{"compound": "Co", "system": "(0001) film, approx. thickness 10 Å, Cu instead of the outermost Co", "method": "PBEsol", "total magnetic moment per atom [μB/atom]": 0.96}
{"compound": "titanium oxide (TiO2)", "space_group": "P6_222", "system": "(11-20) surface, slab thickness = 9.5 Å", "method": "PBEsol", "CBM depth below vacuum [eV]": 4.23, "measured": "TiO2 (phase not stated): electron affinity 4.2 eV (approximate, solar cell photoanode)"}
{"compound": "body-centered cubic Mo", "method": "r2SCAN", "atomic volume [Å³ per atom]": 15.7, "measured": "volume 15.58 Å³/atom (diffraction)"}
{"compound": "niobium chromium boride (Nb2CrB2)", "space_group": "P4/mbm", "system": "neutral nitrogen in an interstitial position, 30-atom supercell, referenced to the pure elements", "method": "r2SCAN", "remark": "doubtful: it includes the strain energy of another functional's geometry", "defect formation enthalpy ΔHf [eV]": -0.75}